{"formula": "hexagonal MgSc2C2", "sg": "#187", "xc": "SCAN", "remark": "doubtful: it includes the strain energy of another functional's geometry", "E_form [eV/atom]": 0.01}
{"formula": "14H-silicon carbide", "case": "at 7.5 GPa", "xc": "PBE0@PBE", "calculated electronic band gap [eV]": 3.39, "measured": "SiC (6H, P63mc) at ambient pressure: band gap 2.86 eV (298 K, indirect)"}
{"formula": "trigonal InAl2BN4", "sg": "#156", "xc": "r2SCAN", "atomic volume [Å^3/atom]": 10.5}
{"formula": "trigonal SnSbCl", "sg": "#156", "case": "at 2 GPa", "xc": "PBE+D3(BJ)", "remark": "doubtful", "N(E) within ~0.2 eV of EF [states/eV per atom]": 0.265}
{"formula": "TaNbC2", "sg": "R-3m", "xc": "PBE", "N(E) within ~0.2 eV of EF [states/eV per atom]": 0.350, "mean Fermi speed [10⁵ m/s]": 7.311, "unscreened plasma energy averaged over polarisation directions [eV]": 7.120, "Drude ħω_p (ab-plane component) [eV]": 7.332, "Drude ħω_p (c-axis component) [eV]": 6.677, "ρ × λ (directional average) [10⁻¹⁶ Ω m²]": 7.924}
{"formula": "rhombohedral barium carbonate", "sg": "#155", "xc": "PBE+D4", "calculated electronic band gap [eV]": 4.48}
{"formula": "rhombohedral BaFe2HfO6", "sg": "#146", "xc": "PBE+U", "magnetic moment per atom [μ_B/atom]": 0.00}
{"formula": "ReSSe", "case": "2D sheet", "xc": "LDA", "lowest optical phonon frequency at Γ (imaginary shown as negative) [1/cm]": 146.3}
{"formula": "Ga4Al2N5P", "sg": "P3m1", "case": "+2.4% biaxial strain in the (0001) plane", "xc": "PBE", "N(E) within ~0.4 eV of EF [states/eV per atom]": 0.039, "E(ε) − E(0) [meV/atom]": 13.73, "direction-averaged in-plane stress σip (positive for tension) [GPa]": 7.013}
{"formula": "monoclinic BaMnInF7", "sg": "#15", "xc": "r2SCAN", "max. atomic spin moment ms [μ_B]": 4.600}
{"formula": "rhombohedral Rb2CrMo3O12", "sg": "#166", "xc": "PBE+U", "max. atomic spin moment ms [μ_B]": 2.010}
{"formula": "tetragonal GaAgTe2", "sg": "#113", "xc": "r2SCAN", "crystallographic density Dx [g cm⁻³]": 6.797, "nearest-neighbor distance averaged over all atoms [Å]": 2.809, "cell parameter a [Å]": 7.211, "lattice parameter c [Å]": 4.067, "mean distance between the gallium site and the 6 closest atoms [Å]": 2.926, "measured": "GaAgTe2 (chalcopyrite, I-42d): density 6.05 g/cm³ (X-ray)"}
{"formula": "cubic W3Ag", "sg": "#221", "xc": "PBE", "E_form [eV/atom]": 0.53}
{"formula": "orthorhombic Ba4AlFeNb2O12", "sg": "#38", "case": "+4.5% uniaxial strain along [010], other dimensions held", "xc": "vdW-DF-cx", "magnetic moment per atom [μ_B/atom]": 0.25}
{"formula": "trigonal TaZr2C2N", "sg": "#156", "xc": "PET-OMAD-S (machine-learned potential)", "E_form [eV/atom]": -1.18}
{"formula": "Fe3Co2Pt", "sg": "P4/mmm", "case": "-1.5% biaxial strain in the (001) plane", "xc": "PBEsol", "εzz (z normal to the (001) plane) [%]": 2.335}
{"formula": "cubic Mg3Ru2", "sg": "#213", "case": "+0.5% biaxial strain in the (001) plane", "xc": "PBE", "crystallographic density Dx [g cm⁻³]": 5.413, "nearest-neighbor distance averaged over all atoms [Å]": 2.711, "d_min(Ru–first shell) [Å]": 2.553, "d_max from Ru to its first coordination shell [Å]": 2.984, "εzz (z normal to the (001) plane) [%]": -0.486}
{"formula": "rhombohedral Sc3InAl4N8", "sg": "#166", "xc": "PET-MAD-S 1.6+D3(BJ) (machine-learned potential)", "C44 [GPa]": 163.0, "VRH Poisson's ratio": 0.200, "polycrystalline longitudinal elastic wave velocity vl [km s⁻¹]": 9.591, "transverse acoustic velocity vT in polycrystalline form [km s⁻¹]": 5.875, "Debye temperature ΘD from the average sound velocity [K]": 903.1}
{"formula": "orthorhombic WMo4C5", "sg": "#38", "case": "-1.6% biaxial strain in the (001) plane", "xc": "PBEsol", "d_max from W to its first coordination shell [Å]": 2.170, "εzz (z normal to the (001) plane) [%]": 1.008}
{"formula": "orthorhombic WMoO6", "sg": "#38", "case": "at 6 GPa", "xc": "PBEsol", "remark": "doubtful", "CBM effective mass [m₀]": 0.42}
{"formula": "trigonal HfTa2O6", "sg": "#164", "xc": "r2SCAN", "N(E) within ~0.2 eV of EF [states/eV per atom]": 0.314}
{"formula": "cubic TaCo3", "sg": "#221", "case": "on the lattice of TaRu3", "xc": "MACE-MPA-0 (machine-learned potential)", "lowest optical phonon frequency at Γ (imaginary shown as negative) [1/cm]": 96.23}
{"formula": "trigonal CoAuAl3", "sg": "#156", "case": "+2% uniaxial strain along [0001]", "xc": "LDA", "calculated electronic band gap [eV]": 0.00}
{"formula": "monoclinic In4GaAs2Sb3", "sg": "#8", "case": "+1.5% biaxial strain in the (100) plane, other dimensions held", "xc": "PET-OMAD-S (machine-learned potential)", "E(ε) − E(0) [meV/atom]": 4.633, "direction-averaged in-plane stress σip (positive for tension) [GPa]": 1.557}
{"formula": "monoclinic Pt2Ni6GeSi7", "sg": "#6", "case": "-2% biaxial strain in the (001) plane", "xc": "SevenNet-0 (machine-learned potential)", "atomic volume [Å^3/atom]": 13.0}
{"formula": "ferroelectric lithium tantalate", "sg": "#161", "case": "+1.5% biaxial strain in the (0001) plane", "xc": "PET-MAD-S 1.6+D3(BJ) (machine-learned potential)", "remark": "without LO-TO splitting", "highest optical phonon frequency at Γ [1/cm]": 908}
{"formula": "HfSSe", "case": "2D sheet, +2.4% biaxial strain in its plane", "xc": "PBEsol", "remark": "without LO-TO splitting", "highest optical phonon frequency at Γ [1/cm]": 293}
{"formula": "monoclinic Co3Bi2S2", "sg": "#12", "xc": "PBE", "N(E) within ~0.4 eV of EF [states/eV per atom]": 0.685, "spin polarization ratio near the Fermi energy [%]": -12.98, "max. atomic spin moment ms [μ_B]": 0.472}
{"formula": "WZ aluminum arsenide", "xc": "LAK", "atomic volume [Å^3/atom]": 23.5, "measured": "AlAs (F-43m): volume 22.67 Å³/atom (diffraction)"}
{"formula": "VSnSe4", "case": "2D sheet, +0.75% biaxial strain in its plane", "xc": "PW91", "N(E) within ~0.2 eV of EF [states/eV per atom]": 0.534, "spin polarization ratio near the Fermi energy [%]": 65.88, "max. atomic spin moment ms [μ_B]": 1.264, "E(ε) − E(0) [meV/atom]": 1.067, "average in-plane stress σ2D (+ tensile, − compressive) [N/m]": 0.532}
{"formula": "PtPd2", "sg": "Cmcm", "xc": "r2SCAN+SOC", "remark": "doubtful", "N(E) within ~0.4 eV of EF [states/eV per atom]": 1.447}
{"formula": "HfMoN2", "sg": "P-3m1", "xc": "SevenNet-l3i5 (machine-learned potential)", "VRH shear modulus G [GPa]": 97.66, "Hill-averaged Young's modulus [GPa]": 268.0, "C11 [GPa]": 441.0, "C12 [GPa]": 260.7, "C13 [GPa]": 292.9, "C33 [GPa]": 633.5}